Ca1 O6 Sn2 Sr1 [I4̄2m, no. 121] by vdW-DF-C09 -> conduction-band effective mass 0.29 m₀
chalcopyrite silver gallium sulfide [I4̄2d, no. 122] by MACE-MPA-0 (machine-learned potential) -> volume per atom 22 Å3/atom [experimental value: volume 21.15 Å³/atom (diffraction)]
Ag9 In5 [P3m1, no. 156] by vdW-DF-C09 -> electronic DOS in a window of about ±0.4 eV centered on the Fermi energy 0.343 states/eV per atom
potassium tetrafluoroindate [I4̄m2, no. 119] by r²SCAN (remark: doubtful) -> hole effective mass (harmonic mean over directions) 4.582 m₀